Computed values

r2SCAN run on Ni3In2Bi (P6/mmm), +0.75% biaxial strain in the (0001) plane finished: average DOS within approximately ±0.2 eV of the Fermi level = 0.686 states/eV per atom, total energy per atom referenced to zero strain = 1.235 meV atom⁻¹, mean biaxial stress (tension positive) = 1.602 GPa
CAM-B3LYP run on orthorhombic CaZrO3 (Pnma), +0.8% uniaxial strain along [010] finished: strong optical absorption onset E_onset at 10 μm⁻¹ = 9.118 eV, spectral reflectance at 589 nm = 8.244 %, refractive index n (λ = 589 nm) = 1.806, Im(ñ) at 589 nm = 0.000, refractive index n (λ = 193 nm) = 1.980, Im(ñ) at 193 nm = 0.000 [experiment: unstrained CaZrO3 (orthorhombic perovskite, Pnma): refractive index = 2.06 (at 589 nm, greatest principal value)]
MACE-MPA-0 (machine-learned potential) run on Cu1 In1 Pd4 (F-43m, cubic) (remark: without LO-TO splitting) finished: highest optical phonon frequency at Γ = 300 cm-1
PBEsol run on cubic TaN, at 5 GPa finished: calculated E_gap = 0.0 eV [experiment: TaN (NaCl type, Fm-3m) at ambient pressure: band gap = 0 eV (a metal, no gap)]
HSE06 run on Cl5 Cs2 In1 (P4/mmm, tetragonal) finished: CBM effective mass = 0.62 m₀
PET-OMat-S (machine-learned potential) run on wolframite-type NiMoO4 (P2/c, monoclinic) finished: atomic volume = 11 Å^3/atom
HSE06+D3 run on C7H6N2 (P2_1, monoclinic), at 0.5 GPa finished: atomic volume = 9 Å^3/atom [experiment: C7H6N2 (P21) at ambient pressure: volume = 9.55 Å³/atom (110 K, diffraction)]
PET-MAD-S 1.6 (machine-learned potential) run on Cs1 Na2 O4 V1 (I-42m, tetragonal) finished: elastic stiffness coefficient c44 = 12.77 GPa, Poisson's ratio (Hill) = 0.323, polycrystalline longitudinal elastic wave velocity vl = 4.388 km s⁻¹, transverse sound velocity vt of the polycrystalline aggregate = 2.244 km s⁻¹, Debye temperature from elastic wave velocities = 293.3 K
LDA run on Ni7 V1 (Fm-3m, cubic) finished: average DOS within approximately ±0.2 eV of the Fermi level = 1.414 states/eV per atom, DOS spin polarization near EF = -21.96 %, maximum local spin moment = 0.333 μB
PBEsol run on Cu6 Ir1 Ni1 (P4/mmm, tetragonal) finished: average DOS within approximately ±0.2 eV of the Fermi level = 0.741 states/eV per atom
PBEsol run on Mg3 N4 W1 (C2/m, monoclinic) finished: orientationally averaged effective hole mass (harmonic average) = 0.722 m₀
r2SCAN run on Cu4 P3 S4 (P-1, triclinic), -2.4% biaxial strain in the (001) plane finished: lattice constant a = 6.184 Å, lattice constant b = 6.692 Å, c lattice constant = 10.38 Å, density ρ = 4.043 g cm⁻³, ⟨dNN⟩ = 2.140 Å, minimum first-shell coordination distance d_min of Cu = 2.180 Å
r²SCAN+D3(BJ) run on Nb1 S1 Se3 W1 (C2/m, monoclinic) finished: atomic volume = 21 Å^3/atom
PBEsol run on Er1 Li1 Ni1 Sn1 (F-43m, cubic) finished: magnetic moment per atom = 0.7 Bohr magnetons per atom
HSE06 run on Fe1 Pd1 S2 (P-6m2, hexagonal), on the lattice of VPdS2 finished: average DOS within approximately ±0.2 eV of the Fermi level = 0.260 states/eV per atom, DOS spin polarization near EF = 54.64 %, modulus of rigidity (Hill average) = 39.40 GPa, Hill-averaged Young's modulus = 104.2 GPa, elastic stiffness coefficient c11 = 123.3 GPa, elastic stiffness coefficient c12 = 50.28 GPa
HSE06 run on Y3PbC (Pm-3m), +1.6% biaxial strain in the (110) plane, other dimensions held finished: calculated E_gap = 0.0 eV
r²SCANh run on Ga1 In7 S3 Se5 (P3m1, trigonal), at 3 GPa finished: calculated E_gap = 1.3 eV
sX-LDA run on Al1 In2 Se3 (P1, triclinic), +3.6% uniaxial strain along [010] finished: calculated direct band gap = 1.142 eV
r2SCAN run on Pt7 Rh2 (Fmmm, orthorhombic), on the lattice of Co2Pt7 finished: compression modulus = 317 GPa
LDA run on As1 Ga4 P1 Sb2 (Amm2, orthorhombic) finished: compression modulus = 67 GPa
PBEsol run on Co1 Pd4 Zn1 (P4/mmm, tetragonal) finished: average DOS within approximately ±0.2 eV of the Fermi level = 0.773 states/eV per atom, DOS spin polarization near EF = -53.76 %, maximum local spin moment = 2.033 μB, MAE per unit volume (positive for easy-axis anisotropy) = -0.711 MJ/m³, mL (most magnetic element) = 0.104 μB, modulus of rigidity (Hill average) = 68.27 GPa
PBEsol run on FeSi-type RuSi, +2.4% uniaxial strain along [110], other dimensions held finished: total energy per atom referenced to zero strain = 8.741 meV atom⁻¹, uniaxial normal stress (compression negative) = 8.805 GPa
MACE-MPA-0 (machine-learned potential) run on Zr3PtNiMnAl3 (P-6) finished: atomic volume = 17 Å^3/atom
rVV10 run on C1 Te2 (R-3m, rhombohedral) (remark: doubtful) finished: CBM effective mass = 1.00 m₀